DFT results

Na3PuO4(OH)2 in Fdd2
functional: HSE06
theoretical bandgap: 3.61 eV

NiC8H12S4 in #2
functional: r2SCAN+rVV10
V/N: 10.8 Å³/atom
measured: volume 11.49 Å³/atom (293 K, diffraction)

YbRhF6 in #225
functional: r²SCAN
V/N: 17.2 Å³/atom

melilite-type Ba2MgGe2O7
functional: HSE06
theoretical direct band gap: 5.65 eV
theoretical band gap including spin-orbit coupling: 5.51 eV

V2RhPt9 in #123
functional: r²SCAN
ΔHf: -0.36 eV atom⁻¹

W2CrRh9 in #123
functional: r²SCAN
total magnetic moment per atom: 0.21 μB/atom

Sc4ZrIn in #47
functional: r²SCAN
n(In 5p) per atom summed over filled states: 2.7
barycentre of the filled part of the In 5p band referenced to the Fermi energy: -2.05 eV

TaV2Fe3 in #123
functional: r²SCAN
n(Ta 5d) per atom summed over filled states: 4.1
barycentre of the filled part of the Ta 5d band referenced to the Fermi energy: -2.61 eV
n(V 3d) per atom summed over filled states: 3.9
barycentre of the filled part of the V 3d band referenced to the Fermi energy: -2.39 eV
n(Fe 3d) per atom summed over filled states: 6.8
barycentre of the filled part of the Fe 3d band referenced to the Fermi energy: -2.71 eV

ThRu3B2 in P6/mmm
functional: r²SCAN
N(EF) with SOC: 0.64 per eV per atom

C-type GaP3O9 in #9
functional: HSE06
theoretical bandgap: 7.29 eV

AgGeF5 in #15
functional: r²SCAN
46 component of the elastic stiffness tensor in Voigt notation: 2.0 GPa

Ag3ZnAl6 in #164
functional: r²SCAN
average Bader charge of Ag: -0.68 e
average Bader charge of Zn: -0.40 e
average Bader charge of Al: 0.41 e

CaSbF5 in #9
functional: r²SCAN
energy above the convex hull: 61 meV atom⁻¹
cohesive energy: 4.46 eV atom⁻¹
ρ: 3.67 g/cc
ΔEf with SOC: -3.169 eV atom⁻¹

CoTaSe2 in P21/c
functional: r2SCAN+rVV10
density of states at the Fermi energy: 0.10 per eV per atom

HfTaSi in #139
functional: r²SCAN
N(EF) with SOC: 0.40 per eV per atom
cohesion energy calculated with SO coupling: 6.77 eV atom⁻¹

Y3Pd4Al2 in #12
functional: r²SCAN
EFG tensor eigenvalue Vzz for Al: 3.43 ×10²¹ V/m²
electric field gradient asymmetry η at the aluminum nucleus: 0.15
magnitude of e²qQ/h at the Al site: 12.2 MHz
highest pure quadrupole resonance frequency of aluminum: 3.64 MHz

Li4MnFeO6 in #5
functional: HSE06
maximum magnitude of the atomic-sphere moment μ(Fe): 3.33 Bohr magnetons
maximum magnitude of the atomic-sphere moment μ(Mn): 2.60 Bohr magnetons

Ba3Ru2Sn7 in #65
functional: r²SCAN
R(450 nm): 45 %
R(550 nm): 47 %
R(633 nm): 49 %
R(650 nm): 51 %

NaCd6F12 in #148
functional: r²SCAN
n(Cd 4d) per atom summed over filled states: 10
barycentre of the filled part of the Cd 4d band referenced to the Fermi energy: -9.56 eV
n(F 2p) per atom summed over filled states: 5.8
barycentre of the filled part of the F 2p band referenced to the Fermi energy: -6.53 eV

Rb2TlAgBr6 in #14
functional: r2SCAN+rVV10
n(Rb 4p) per atom summed over filled states: 6.0
normalized first moment of the occupied Rb 4p projected density of states about the VBM: -9.76 eV
n(Tl 6s) per atom summed over filled states: 1.2
normalized first moment of the occupied Tl 6s projected density of states about the VBM: -6.01 eV
n(Tl 6p) per atom summed over filled states: 1.4
n(Ag 4d) per atom summed over filled states: 9.8

FeAmO3 in #62
functional: r2SCAN+U
saturation magnetisation μ_0M_s: 1.18 T

Mg3Cu2Ga3 in Cmcm
functional: r²SCAN
optical dielectric constant (real part, 633 nm): -16
imaginary part of the dielectric constant at a wavelength of 633 nm: 21

LaIrSn2 in Cmcm
functional: r²SCAN
EFG tensor eigenvalue Vzz for La: -9.80 ×10²¹ V/m²
electric field gradient asymmetry η at the lanthanum nucleus: 0.89
magnitude of e²qQ/h at the La site: 48.8 MHz
highest pure quadrupole resonance frequency of lanthanum: 9.58 MHz
EFG tensor eigenvalue Vzz for Sn: 15.0 ×10²¹ V/m²
electric field gradient asymmetry η at the tin nucleus: 0.42

Ti2Ir in #63
functional: r²SCAN
n(Ti 3d) per atom summed over filled states: 2.9
barycentre of the filled part of the Ti 3d band referenced to the Fermi energy: -2.05 eV
n(Ir 5d) per atom summed over filled states: 7.9
barycentre of the filled part of the Ir 5d band referenced to the Fermi energy: -3.89 eV

MnPd9Sn2 in P4/mmm
functional: r²SCAN
saturation magnetisation μ_0M_s: 0.30 T
spin polarisation P(EF): -8 %

Na3Li2SbO5 in #12, Sb-121 Mossbauer data
functional: r²SCAN
δIS (Sb, rel. to InSb): 7.45 mm/s
nuclear quadrupole coupling constant of antimony: -10.11 mm/s
EFG tensor eigenvalue Vzz for Sb: 23.1 ×10²¹ V/m²
electric field gradient asymmetry η at the antimony nucleus: 0.07

SrIr2Sn2 in #139
functional: r²SCAN
imaginary part of the interband dielectric function at 3 eV: 8.5
imaginary part of the interband dielectric function at 5 eV: 7.5

Sc2Se3 in C2/m
functional: r²SCAN
hole effective mass mh* normal to the (001) plane: 0.51 mₑ
hole effective mass along the a axis: 0.58 mₑ
effective mass of holes in the b direction: 0.62 mₑ

ScZn11Ge in C2/m
functional: r²SCAN
density of states at the Fermi energy: 0.25 per eV per atom

Y2ScRh4Ge3 in P-4m2
functional: r²SCAN
optical dielectric constant (real part, 633 nm): 5.8
imaginary part of the dielectric constant at a wavelength of 633 nm: 17

RbCdRuCl6 in #5
functional: r2SCAN+rVV10
n(Rb 4p) per atom summed over filled states: 6.0
normalized first moment of the occupied Rb 4p projected density of states about the VBM: -10.16 eV
n(Cd 4d) per atom summed over filled states: 10
normalized first moment of the occupied Cd 4d projected density of states about the VBM: -7.98 eV
n(Ru 4d) per atom summed over filled states: 6.5
normalized first moment of the occupied Ru 4d projected density of states about the VBM: -2.32 eV

ZnInAl in #11
functional: r²SCAN
ΔHf: 0.07 eV atom⁻¹